Calculated properties

Calculations on the tantalum vanadium nitride Ta5V5N12 [#150] with MACE-MPA-0 (machine-learned potential) yield an elastic tensor component C44 of 102.9 GPa, an isotropic Poisson ratio (VRH) of 0.269, an isotropic aggregate VP of 6.160 km/s, a transverse sound velocity vt of the polycrystalline aggregate of 3.464 km/s and a Debye temperature (elastic) of 528.2 K.
With GGA-PBE, we obtain for MnFe2Co2 intermetallic [#69] (-3% equibiaxial strain in (001)) (remark: doubtful) an energy difference ΔE with respect to the unstrained lattice of 27.16 meV/atom.
With GGA-PBEsol, we obtain for ordered AlAs0.75Sb0.25 [#8] (biaxially strained by +1% in the (010) plane, cell otherwise fixed) a directionally averaged hole effective mass (harmonic mean) of 0.196 m₀.
With EAM (force field), we obtain for Ta2Co intermetallic [#140] a volume per atom of 15.7 Å³ per atom. As measured, it has a volume of 15.49 Å³/atom (diffraction).
Calculations on the strontium palladium bismuth phosphide SrPd2BiP [#107] with MS2 yield a density of states N(E) averaged over approximately EF ± 0.2 eV of 0.425 states/eV per atom.
Calculations on ordered InTe0.25Se0.5S0.25 [#156] with MACE-MPA-0+D3(BJ) (machine-learned potential) yield a volume per atom of 30.6 Å³ per atom.
With PET-OMat-S (machine-learned potential), we obtain for TiMo2Ni9 intermetallic [#160] (under uniaxial strain of -0.5% in the [0001] direction) a volume per atom of 11.8 Å³ per atom.
Calculations on ordered Si0.5Ge0.375Sn0.125 [#6] (+1% equibiaxial strain in (001)) with GGA-PBEsol yield a d_max from Sn to its first coordination shell of 2.637 Å and a (001) out-of-plane strain of -0.488 %.
Calculations on CrTi6C4Nb [#187] with PET-OMat-S (machine-learned potential) (remark: without LO-TO splitting) yield an ω_max(Γ) of 679 cm^-1.
Calculations on Ti2Mo3Ni intermetallic [#8] with r²SCAN yield a density of states N(E) averaged over approximately EF ± 0.2 eV of 1.095 states/eV per atom.
With PBE+rVV10L, we obtain for MnTe [P63/mmc] (+0.5% biaxial strain in the (11-20) plane) (remark: doubtful) a density of states N(E) averaged over approximately EF ± 0.2 eV of 0.346 states/eV per atom.
Calculations on the titanium germanide TiGe [#216] (constrained to the SnGe lattice) with r²SCAN yield a Hill-averaged shear modulus GH of 6.19 GPa, a Young's modulus (Voigt–Reuss–Hill average) of 17.53 GPa, an elastic tensor component C11 of 39.21 GPa, an elastic tensor component C12 of 32.04 GPa and an elastic tensor component C44 of 8.93 GPa.